DFT results

copper chromium diselenide [P6₃mc]; r²SCAN (remark: the magnetic order is undecided); largest site-resolved magnetic moment 2.95 Bohr magnetons; magnetisation μ_0M 0.46 T; ferromagnetic stabilization energy relative to the lowest competing magnetic order 1 meV per magnetic atom
RePtF₆ [C2/m]; r²SCAN; largest site-resolved magnetic moment 1.32 Bohr magnetons; magnetisation μ_0M 0.00 T; ferromagnetic stabilization energy relative to the lowest competing magnetic order -7.7 meV per magnetic atom
Cr₂Rb₉P₄H₅ [C2/m]; r2SCAN+rVV10; largest site-resolved magnetic moment 1.83 Bohr magnetons; magnetisation μ_0M 0.00 T; ferromagnetic stabilization energy relative to the lowest competing magnetic order -79.9 meV per magnetic atom
Cu₂OHCl₃ [P1̄]; r2SCAN+rVV10; largest site-resolved magnetic moment 0.60 Bohr magnetons; magnetisation μ_0M 0.00 T; ferromagnetic stabilization energy relative to the lowest competing magnetic order -9 meV per magnetic atom
Ba₅Sb₃ [P6₃/mcm]; r²SCAN; largest site-resolved magnetic moment 0.06 Bohr magnetons; magnetisation μ_0M 0.03 T
Sr₄N₂Cl₅ [Immm]; r2SCAN+rVV10; largest site-resolved magnetic moment 0.18 Bohr magnetons; magnetisation μ_0M 0.00 T; ferromagnetic stabilization energy relative to the lowest competing magnetic order -12 meV per magnetic atom
VLiCs₂I₆ [P3̄m1]; r2SCAN+rVV10 (remark: the magnetic order is undecided); largest site-resolved magnetic moment 1.95 Bohr magnetons; magnetisation μ_0M 0.00 T
FeVO₅P [C2/c]; r2SCAN+U; largest site-resolved magnetic moment 3.52 Bohr magnetons; magnetisation μ_0M 0.26 T; ferromagnetic stabilization energy relative to the lowest competing magnetic order -4 meV per magnetic atom
clinopyroxene NaGe₂VO₆; r2SCAN+U; largest site-resolved magnetic moment 1.52 Bohr magnetons; magnetisation μ_0M 0.00 T; ferromagnetic stabilization energy relative to the lowest competing magnetic order -3 meV per magnetic atom
FeK₂IO₆ [P3̄1c]; r²SCAN; largest site-resolved magnetic moment 3.91 Bohr magnetons; magnetisation μ_0M 0.00 T; ferromagnetic stabilization energy relative to the lowest competing magnetic order -12 meV per magnetic atom
NiCoSi [P6₃/mmc]; r²SCAN; largest site-resolved magnetic moment 0.92 Bohr magnetons; magnetisation μ_0M 0.00 T; spin polarization ratio at the Fermi energy (absolute value) 0.0 %; ferromagnetic stabilization energy relative to the lowest competing magnetic order -21.1 meV per magnetic atom
CsCl-type LaHg [Pm-3m]; GGA-PBE; largest site-resolved magnetic moment 0.17 Bohr magnetons; magnetisation μ_0M 0.07 T; spin polarization ratio at the Fermi energy (absolute value) 38 %; ferromagnetic stabilization energy relative to the lowest competing magnetic order 11 meV per magnetic atom
FeMnLa₃S₇ [P6₃]; r²SCAN; largest site-resolved magnetic moment 4.23 Bohr magnetons; magnetisation μ_0M 0.00 T; ferromagnetic stabilization energy relative to the lowest competing magnetic order -75 meV per magnetic atom
CoCsI₃ [Pm3̄m]; r2SCAN+U (remark: the magnetic order is undecided); largest site-resolved magnetic moment 2.61 Bohr magnetons; magnetisation μ_0M 0.00 T
Cr₃InCa₂O₈ [R3̄m]; r2SCAN+U; largest site-resolved magnetic moment 2.50 Bohr magnetons; magnetisation μ_0M 0.00 T; ferromagnetic stabilization energy relative to the lowest competing magnetic order -2 meV per magnetic atom
manganese(III) hydroxide [Cc]; r2SCAN+rVV10; largest site-resolved magnetic moment 3.34 Bohr magnetons; magnetisation μ_0M 0.91 T; ferromagnetic stabilization energy relative to the lowest competing magnetic order 4 meV per magnetic atom
VF2 [I41/amd]; r2SCAN+U; largest site-resolved magnetic moment 2.28 Bohr magnetons; magnetisation μ_0M 0.00 T; ferromagnetic stabilization energy relative to the lowest competing magnetic order -30 meV per magnetic atom
cobalt mercury selenocyanate [I4̄]; r²SCAN (remark: the magnetic order is undecided); largest site-resolved magnetic moment 2.39 Bohr magnetons; magnetisation μ_0M 0.11 T; ferromagnetic stabilization energy relative to the lowest competing magnetic order 0.0 meV per magnetic atom
MnFr₂F₅ [Cmc2₁]; r2SCAN+U+rVV10 (remark: the magnetic order is undecided); largest site-resolved magnetic moment 3.27 Bohr magnetons; magnetisation μ_0M 0.26 T; ferromagnetic stabilization energy relative to the lowest competing magnetic order 0.0 meV per magnetic atom
ScCo2Sn [Fm-3m]; GGA-PBE; largest site-resolved magnetic moment 0.68 Bohr magnetons; magnetisation μ_0M 0.21 T; spin polarization ratio at the Fermi energy (absolute value) 78 %; ferromagnetic stabilization energy relative to the lowest competing magnetic order 17 meV per magnetic atom [measured: ordered moment 0.55 μB (for Co, magnetization at 5 K), saturation moment per atom 0.255 μB (at 4.2 or 5 K)]
LaBi3Fe4O12 [Pm]; r²SCAN; largest site-resolved magnetic moment 3.81 Bohr magnetons; magnetisation μ_0M 0.00 T; ferromagnetic stabilization energy relative to the lowest competing magnetic order -274 meV per magnetic atom
NaMn2AsTe [P4mm]; HSE06; largest site-resolved magnetic moment 4.29 Bohr magnetons; magnetisation μ_0M 0.00 T; ferromagnetic stabilization energy relative to the lowest competing magnetic order -290 meV per magnetic atom
RuRbOF₄ [P4/mmm]; r²SCAN; largest site-resolved magnetic moment 1.29 Bohr magnetons; magnetisation μ_0M 0.00 T; ferromagnetic stabilization energy relative to the lowest competing magnetic order -262 meV per magnetic atom
nickel dioxide [Pnnm]; r2SCAN+U; largest site-resolved magnetic moment 0.81 Bohr magnetons; magnetisation μ_0M 0.00 T; spin polarization ratio at the Fermi energy (absolute value) 100 %; ferromagnetic stabilization energy relative to the lowest competing magnetic order 57 meV per magnetic atom
Fe₂BaO₂S₂ [Fmmm]; r²SCAN; largest site-resolved magnetic moment 3.26 Bohr magnetons; magnetisation μ_0M 0.00 T; ferromagnetic stabilization energy relative to the lowest competing magnetic order -487 meV per magnetic atom
ordered VI₀.₅Br₂.₅ [Cm]; r2SCAN+U (remark: the magnetic order is undecided); largest site-resolved magnetic moment 1.88 Bohr magnetons; magnetisation μ_0M 0.19 T; ferromagnetic stabilization energy relative to the lowest competing magnetic order 0.0 meV per magnetic atom
Rh₂KS₂ [I4/mmm]; r²SCAN (remark: the magnetic order is undecided); largest site-resolved magnetic moment 0.54 Bohr magnetons; magnetisation μ_0M 0.17 T; spin polarization ratio at the Fermi energy (absolute value) 41 %; ferromagnetic stabilization energy relative to the lowest competing magnetic order 1 meV per magnetic atom
Fe₄O₅ [Cmcm]; r2SCAN+U; largest site-resolved magnetic moment 3.95 Bohr magnetons; magnetisation μ_0M 0.00 T; spin polarization ratio at the Fermi energy (absolute value) 99 %; ferromagnetic stabilization energy relative to the lowest competing magnetic order -48 meV per magnetic atom
MnAgCl₄ [R3̄]; r2SCAN+U; largest site-resolved magnetic moment 3.92 Bohr magnetons; magnetisation μ_0M 0.32 T; ferromagnetic stabilization energy relative to the lowest competing magnetic order 17.9 meV per magnetic atom
Rb2NaVF6 [Fm-3m]; r2SCAN+U (remark: the magnetic order is undecided); largest site-resolved magnetic moment 1.54 Bohr magnetons; magnetisation μ_0M 0.15 T; ferromagnetic stabilization energy relative to the lowest competing magnetic order 0.0 meV per magnetic atom
FeNbV2O8 [Immm]; r2SCAN+U; largest site-resolved magnetic moment 3.98 Bohr magnetons; magnetisation μ_0M 0.00 T; ferromagnetic stabilization energy relative to the lowest competing magnetic order -23 meV per magnetic atom
RuZrLiH₆ [F4̄3m]; r²SCAN; largest site-resolved magnetic moment 0.22 Bohr magnetons; magnetisation μ_0M 0.08 T; spin polarization ratio at the Fermi energy (absolute value) 51 %; ferromagnetic stabilization energy relative to the lowest competing magnetic order 11 meV per magnetic atom